{"compound": "Na2ReO4", "space_group": "I4/mmm", "method": "DFT (r2SCAN)", "average volume per atom [A^3/atom]": 12.5}
{"compound": "Re₂AlGe(112) surface", "space_group": "P4mm", "method": "DFT (r2SCAN)", "remark": "perhaps lowered by a distortion", "E_surf [J/m^2]": 1.74}
{"compound": "Sr₅O₂(AsO₄)₂", "space_group": "P2₁", "method": "HSEsol", "E_f [eV atom⁻¹]": -2.48}
{"compound": "Dy₂MgSiO₆", "space_group": "P2₁/c", "method": "DFT (r2SCAN)", "remark": "4f moments left out", "net spin moment [Bohr magnetons per atom]": 0.00}
{"compound": "wollastonite (monocalcium silicate)", "space_group": "P-1", "method": "DFT (r2SCAN)", "average volume per atom [A^3/atom]": 13.2, "expt.": "volume 13.36 Å³/atom (diffraction)"}
{"compound": "Tl2Ge5S6", "space_group": "P21", "method": "vdW-DF3-opt2", "computed difference between the minimum direct gap and the fundamental band gap of the freestanding monolayer [eV]": 0.00, "single-layer E_vac − E_VBM (E_vac − E_F for a metal) [eV]": 4.00, "vacuum level offset ΔE_vac between the two sides of an isolated layer [eV]": 0.00, "computed ΔE_g (free-standing 1L − bulk) [eV]": 0.29, "2D magnetization M_2D of a freestanding layer [μB per nm²]": 0}
{"compound": "NbGa₂Al(101) surface", "space_group": "I-4m2", "method": "DFT (r2SCAN)", "E_surf [J/m^2]": 1.74}
{"compound": "Mn₅Si₃B", "space_group": "Cmc2₁", "method": "DFT (r2SCAN)", "D_calc [g/cm^3]": 5.68, "formation energy ΔE_cp relative to the most competing phases [meV/atom]": 173, "atomization energy per atom [eV atom⁻¹]": 4.24, "DOS at E_F [per eV per atom]": 0.49}